First-principles data

formula & space group & system & method & calculated band gap [eV] & measured \\
\hline
tetragonal V$_4$W$_3$ & I4/mmm & - & OFR2 & 0.00 & - \\
tetragonal TiAuTl$_2$ & P4/mmm & - & HSE06 & 0.00 & - \\
ZrTeFI & R3m & R3m order with 40% unlike pairs & HSE06+D3 & 1.41 & - \\
orthorhombic Ti$_8$P$_2$Sb$_5$As & Fmm2 & - & HISS & 0.00 & - \\
orthorhombic Mn$_2$Pd$_4$SiGe & Amm2 & spins alternating (110) planes & MS-B86bl & 0.00 & - \\
MgAuSb & F-43m & - & HSEsol & 0.00 & - \\
orthorhombic Ca$_2$Ga$_2$O$_5$ & Ima2 & +1.2% uniaxial strain along [010] & HSEsol & 3.77 & - \\
CsHgN3O6 & R3 & -4.5% biaxial strain in the (0001) plane, other dimensions held & HSEsol & 2.85 & - \\
6H-SiC & P63mc & +3.6% shear strain between [11-20] and [1-100] & GLLB-SC & 2.94 & unstrained SiC (6-layer polytype, P63mc): band gap = 3.02 eV (optical) \\
tetragonal MgNa$_2$SnTe$_4$ & I$\bar{4}$ & - & DSH & 2.51 & - \\
orthorhombic NaCuS & Pnma & on the lattice of AgCuS & HSE06 & 1.54 & - \\
trigonal SrMnWO$_6$ & P312 & - & DD-RSH-CAM & 4.65 & - \\
orthorhombic PbTaNO$_2$ & Imma & - & revM06 & 3.54 & - \\
ZnHgS2 & P21/m & - & HSE06 & 1.78 & - \\
orthorhombic MgIr$_2$Sn$_2$ & Pmmn & - & WC & 0.00 & - \\
triclinic CH$_2$P$_4$ & P1 & - & HSE12s & 1.16 & - \\